Simulation summary

Calculations on Ag2MgSiSe4 in I-4 with HSE06 yield a theoretical band gap of 2.1 eV.
Calculations on Ag2ZnSiSeS3 in Cm with HSE06 yield a theoretical band gap of 2.0 eV.
Calculations on CePt2Si2 in P4/nmm with r²SCAN yield a theoretical band gap of 0.0 eV. Experimentally, it has a band gap of 0 eV (CaBe2Ge2 type, a metal, no gap).
Calculations on Sr3Sc2O5Br2 in I4/mmm with r²SCAN yield a theoretical band gap of 4.6 eV.
Calculations on OsAl6 in Cmcm with r²SCAN yield a theoretical band gap of 0.0 eV.
With HSE06, we obtain for BiB15Se16 in Cm a theoretical band gap of 1.8 eV.
Calculations on Sr2PbO4 in Pbam with HSE06 yield a theoretical band gap of 2.7 eV. When Sr2PbO4 (Pbam) is measured, the band gap is 1.75 eV (orthorhombic Pbam, powder, 300 K, UV-Vis diffuse reflectance).
With r²SCAN, we obtain for Sr3Ga2O6 in P1 a theoretical band gap of 3.5 eV.
Calculations on AgAsO3 in P-1 with HSE06 yield a theoretical band gap of 2.1 eV.
Calculations on MgSiF6 in R-3 with GW (G₀W₀@r²SCAN) yield a theoretical band gap of 13.9 eV.
With HSE06, we obtain for AgAl3Sb2Te2 in P-4m2 a theoretical band gap of 1.6 eV.
With HSE06, we obtain for Ag2MgGeTe4 in I-42m a theoretical band gap of 0.8 eV.
Calculations on Ba3Mo2O7 in I4/mmm with HSE06 yield a theoretical band gap of 1.4 eV.
With r²SCAN, we obtain for InAl3Sb4 in P-43m a theoretical band gap of 1.2 eV.
Calculations on SrPd6Cu6 in Immm with r²SCAN yield a theoretical band gap of 0.0 eV.
With DD-RSH-CAM with spin-orbit coupling, we obtain for La2ZrSe5 in Pnma a theoretical band gap of 1.3 eV.